Simulation summary

Crystal; Symmetry; Case; experimental value; Functional; Calculated largest E_g near the Fermi energy [eV]; Calculated energy gap between occupied and unoccupied states [eV]; Total magnetic moment per cell [Bohr magnetons]; Maximum spin magnetic moment on a single atom [Bohr magnetons]
FeAgS2; I-42d; Cu substituting for Ag (Cu_{Ag}), 1 in 16; FeAgS2 (I-42d): band gap = 0.88 eV (nanostructure, optical measurements on nanowire ensembles); PBE0; 2.508; 2.508; 0.000; 3.737